DFT results

crystal	space group	case	measured	theory	remark	result
ZrSiCSn	P3m1	-	-	DFT-PBE	-	volume 17.6 Å³ per atom
RuPt₂Ni	P4/mmm	-1.2% uniaxial strain along [110]	-	DFT-PBEsol	without LO-TO splitting	top optical phonon 225 cm⁻¹
H₂SeO₄	P2₁2₁2₁	-0.5% uniaxial strain along [010]	-	r2SCAN+D3(BJ)	-	mean electron mass 0.62 electron masses
Li₈HfO₆	R3̄	+3% uniaxial strain along [0001]	-	GLLB-SC	-	mean electron mass 0.68 electron masses
NiCdTi₂O₆	R3	on the lattice of NiZnTi2O6	-	DFT-PBEsol	-	largest spin moment on one atom 1.478 μB
BaTiS₃	Amm2	-	-	SCAN	-	energy of formation -1.90 eV per atom
ordered Cs₀.₅Rb₀.₅SnBr₃	P4/mmm	+2% biaxial strain in the (100) plane	-	DFT (r2SCAN)	doubtful	energy relative to the unstrained cell 4.859 meV/atom
Ni₅Pd₃	I4/mmm	-1% biaxial strain in the (001) plane	-	DFT-PBEsol	-	density of states within about 0.2 eV of the Fermi level 1.678 states/eV per atom; spin polarisation near the Fermi level -78.44 %; largest spin moment on one atom 0.815 μB
PbSnAs₂	R3m	-1.6% biaxial strain in the (0001) plane	-	PBE+D3(BJ)	-	volume 32.9 Å³ per atom
beta-Si₃N₄	P6₃/m	started as P63	shear modulus 123 GPa (β), Young's modulus 320 GPa (ceramic, 298 K, hot-pressed, density 3.12 g/cm3), C11 438 GPa (β, ceramic, single-crystal constants from X-ray elastic constants via Kröner model, gas-pressure sintered, X-ray diffraction sin²ψ), C12 195 GPa (β, single crystal), C13 120 GPa (β, single crystal, single-crystal grains in sintered ceramic)	DFT-PBE	-	shear modulus (Hill average) 120.7 GPa; Young's modulus (Hill average) 309.1 GPa; elastic constant C11 403.9 GPa; elastic constant C12 181.8 GPa; elastic constant C13 104.7 GPa
ordered MoS₀.₅Se₀.₅Te	P3m1	-0.75% biaxial strain in the (0001) plane	-	PBE+D3(BJ)	-	strain normal to the (0001) plane 0.311 %
Ga4AsSb3	Amm2	+1% uniaxial strain along [010]	-	DFT-PBE	-	energy relative to the unstrained cell 0.704 meV/atom; uniaxial stress, positive in tension 0.786 GPa
Ti₃VSi₈	C222	-	-	SevenNet-l3i5 (machine-learned potential)	-	energy of formation -0.55 eV per atom
Ta₂CN	Cm	-	-	DFT (r2SCAN)	-	density of states within about 0.4 eV of the Fermi level 0.493 states/eV per atom; energy relative to the Imm2 order with 62% unlike pairs -1.480 meV/atom
VPtTe4	P2/m	-	-	PBE+D3(BJ)	-	energy of formation -0.27 eV per atom
ZrReB₄	P6̄m2	-	-	r2SCAN+rVV10	-	density of states within about 0.4 eV of the Fermi level 0.281 states/eV per atom
YScInN3	P3m1	-2.4% biaxial strain in the (11-20) plane	-	DFT-PBEsol	-	strain normal to the (11-20) plane 1.550 %
TiTaCoAl5	P4/mmm	-	-	WC+SOC	-	density of states within about 0.2 eV of the Fermi level 0.618 states/eV per atom
Ag2PbGeS4	C2/m	on the lattice of Na2PbGeS4	-	LAK	-	density of states within about 0.2 eV of the Fermi level 0.334 states/eV per atom
Ti₂W₂AlC₃	P3m1	-	-	PW91	doubtful: it includes the strain energy of another functional's geometry	energy of formation -0.47 eV per atom
Sr₂ZrSnO₆	P4/mmm	-	-	HSE06@PBE	-	calculated smallest direct gap 4.840 eV
MgCd₂Se₃	Cmc2₁	-	-	HSEsol	-	calculated band gap 2.07 eV
Ti₂NbN₃	P3̄m1	+1.6% biaxial strain in the (0001) plane	-	DFT-PBE	-	density of states within about 0.2 eV of the Fermi level 0.440 states/eV per atom
CHfSiO₆	P1	+2% biaxial strain in the (100) plane	-	DFT-PBE	-	hole mass (harmonic mean over directions) 2.574 m_e
SnO	Pmn2₁	+0.5% uniaxial strain along [001]	-	PET-OMat-S+D3(BJ) (machine-learned potential)	-	energy relative to the unstrained cell 0.002 meV/atom; uniaxial stress, positive in tension 0.022 GPa
TaO₂	P6₃/mmc	-	-	PBE+D3(BJ)	-	density of states within about 0.2 eV of the Fermi level 0.906 states/eV per atom
NaWO3	Pm-3m	-	volume 11.41 Å³/atom (diffraction)	CHGNet 0.3.0 (machine-learned potential)	-	volume 12.5 Å³ per atom
ordered Cd₀.₂₅Zn₀.₇₅O	P3m1	on the lattice of MgZn3O4	-	MACE-MPA-0 (machine-learned potential)	-	lowest optical phonon at the zone centre (negative if imaginary) 34.89 cm⁻¹
ordered AlP₀.₈As₀.₂	I4̄	-3% biaxial strain in the (001) plane	-	DFT-PBEsol	without LO-TO splitting	top optical phonon 452 cm⁻¹
MnCoPd₃Ni₃	P4̄m2	-3% biaxial strain in the (001) plane	-	PW91	-	density of states within about 0.2 eV of the Fermi level 1.063 states/eV per atom; spin polarisation near the Fermi level -62.04 %; largest spin moment on one atom 3.646 μB
NaI	Pm3̄m	-	NaI (Fm-3m): volume 33.90 Å³/atom (diffraction)	PW91	-	volume 32.6 Å³ per atom
NbVN₂	Pmm2	-	-	LAK	-	volume 10.1 Å³ per atom